First-principles data

Formula	Space group	Case	observed	Functional	Remark	Result
KSnAs	P3m1	-	-	HSE06	-	theoretical lowest direct bandgap 0.938 eV; reciprocal of the direction-averaged inverse hole effective mass 0.356 mₑ; shear modulus (VRH average) 16.18 GPa; E_VRH 40.58 GPa; C11 63.70 GPa; C12 16.61 GPa
ScAuSe2	P-3m1	-	-	r2SCAN	-	theoretical lowest direct bandgap 0.884 eV
TbRu2B2	I4/mmm	-0.5% uniaxial strain along [110]	-	r2SCAN	-	D(E) averaged from about 0.2 eV below to about 0.2 eV above EF 1.229 states/eV per atom; spin polarisation of the electronic states near the Fermi level -64.34 %; maximum local spin moment 5.987 Bohr magnetons
CoNiHg2	P4/mmm	-	-	HSE06	-	magnetic moment per atom 0.44 Bohr magnetons per atom
In8SnPb	C2/m	-0.8% biaxial strain in the (010) plane	-	PBEsol	doubtful: the k-mesh, or the interpolation on it, may be too coarse	strain energy Es 0.560 meV atom⁻¹
Pt3Cu2	R-3m	at 4 GPa	-	r2SCAN	-	ΔV/V -1.680 %
Mg3Rh2Cu	Cmmm	-	-	v2-sregTM	-	D(E) averaged from about 0.2 eV below to about 0.2 eV above EF 0.224 states/eV per atom
ordered PbGe0.5Sn0.5	P3m1	-	-	r2SCAN+SOC	-	D(E) averaged from about 0.2 eV below to about 0.2 eV above EF 0.164 states/eV per atom
Pb2ZnSn3S6	C2/m	-	-	PBEsol	-	lowest optical phonon frequency at Γ (imaginary shown as negative) -97.40 cm⁻¹
Cu3AsTe4	I-42m	-2% uniaxial strain along [100]	-	HSE06	-	D(E) averaged from about 0.2 eV below to about 0.2 eV above EF 0.141 states/eV per atom
tellurium dioxide	Fdd2	-1% uniaxial strain along [010]	unstrained TeO2 (P41212): volume 14.66 Å³/atom (diffraction)	PET-MAD-S 1.6 (machine-learned potential)	-	atomic volume 15.8 Å3/atom
InGaPAs	P3m1	-1.6% biaxial strain in the (10-10) plane	-	r2SCAN-L	-	theoretical lowest direct bandgap 0.295 eV
Cd3ZnS3Te	P3m1	-	-	PET-OMat-S (machine-learned potential)	-	enthalpy of formation -0.57 eV/atom
BSeCl	Amm2	-1% uniaxial strain along [010]	-	rVV10	-	theoretical band-gap energy 1.76 eV
molybdenum	-	-1.6% biaxial strain in the (110) plane	unstrained Mo (Im-3m): band gap 0 eV (a metal, no gap)	HSE06	-	theoretical band-gap energy 0.00 eV
Sb2Te2S	C2/m	-	-	r2SCAN+D3(BJ)	-	atomic volume 29.8 Å3/atom